First-principles data

orthorhombic La5Sb4Te (010) in Immm / r2SCAN+rVV10 / surface energy γ 0.67 J/m²
KHg(NO3)Cl2 in P63/mmc / r2SCAN+rVV10 / formation energy -0.99 eV/atom
monoclinic La2Fe2P2N in C2/m / DFT-r2SCAN / shear modulus 58 GPa / tensile modulus 146 GPa
orthorhombic Ba2MgCu2 in Immm / DFT-r2SCAN / net magnetic moment μ 0.06 μ_B/atom
irarsite (IrAsS) in P213, neutral As vacancy / DFT-r2SCAN / change in total supercell magnetisation on introducing a vacancy 0.99 Bohr magnetons
rhombohedral Mg4Pd5Sb4 in R3m / r2SCAN+rVV10 / D_calc 7.33 g/cm³ / energy relative to the most stable decomposition products 8 meV atom⁻¹ / E_coh 3.76 eV/atom / DOS at E_F 0.35 per eV per atom
xenotime-type dysprosium arsenate, start: r²SCAN / GW (G0W0@r2SCAN) (remark: 4f levels left out) / calculated electronic band gap 7.16 eV
orthorhombic Co8Pt in Cmcm / r2SCAN+rVV10 / shear modulus 87 GPa / tensile modulus 233 GPa
BiCuOTe in P4/nmm / DFT-r2SCAN / volume 19.5 Å^3/atom
tetragonal Ba2SnO4 (barium orthostannate) in P4/mmm / DFT-r2SCAN / volume 16.4 Å^3/atom [experiment: Ba2SnO4 (I4/mmm): volume 16.17 Å³/atom (diffraction)]
orthorhombic Zn7In8Al8SnO32 in Fmm2 / r2SCANh / calculated electronic band gap 1.70 eV
orthorhombic Rh2Pt (001) in Pnma / DFT-r2SCAN / work function Φ 4.85 eV
rhombohedral NaYbS2 in R-3m / r2SCAN+rVV10 / maximum local moment m_max 0.77 Bohr magnetons / magnetization 0.00 T / magnitude of the spin polarisation P at the Fermi energy 0.00 % / ferromagnetic stabilization energy relative to the lowest competing magnetic order -9 meV per magnetic atom [experiment: saturation moment per atom 0.4 μB (in a saturating field, in the basal plane, high-field magnetization)]
tetragonal Ca8HfTi7O24 (100) in I4/m / DFT-r2SCAN / surface energy γ 1.34 J/m²
orthorhombic RbKTe2 in Pmc21 / r2SCAN+rVV10 / shear modulus 11 GPa / tensile modulus 27 GPa
triclinic Fe38O39 in P-1 / r2SCAN+U / formation energy -1.44 eV/atom